HfO6Sn2Ti (Fm-3m) by DFT-r2SCAN → average volume per atom 12.9 A^3/atom
Co3PtSi8 (C2/m) by DFT-PBEsol → average volume per atom 13.2 A^3/atom
GaAl2N3 (Cm), -1.2% uniaxial strain along [100] by SevenNet-l3i5 (machine-learned potential) → average volume per atom 10.9 A^3/atom
Cs2Pb2Cl3Br3 (P-4m2), at 1 GPa by DFT-r2SCAN → average volume per atom 37.7 A^3/atom
WMoO6 (Pm), -1.5% biaxial strain in the (001) plane by rVV10 → average volume per atom 12.8 A^3/atom
HfO4Ta (P2_1/c) by MACE-MPA-0 (machine-learned potential) → average volume per atom 12.3 A^3/atom
hcp Au, (11-20) plane strained biaxially by +0.8% by EAM (force field) → average volume per atom 16.9 A^3/atom [expt.: unstrained Au (P63/mmc): volume 17.77 Å³/atom (diffraction)]
ordered InP0.75As0.25 (Amm2) by SevenNet-l3i5 (machine-learned potential) → average volume per atom 27.2 A^3/atom
L12 Al3Sc, (001) plane strained biaxially by +1.5% by PET-OMat-S (machine-learned potential) → average volume per atom 17.7 A^3/atom
ordered Si0.5Ge0.5 (Imm2), (001) plane strained biaxially by -1% by GFN1-xTB (tight binding) → average volume per atom 22.8 A^3/atom
HfMo2N4W (P3m1) by DFT-PBEsol → average volume per atom 10.2 A^3/atom
AgH2KO2 (Amm2) by DFT-PBE → average volume per atom 13.7 A^3/atom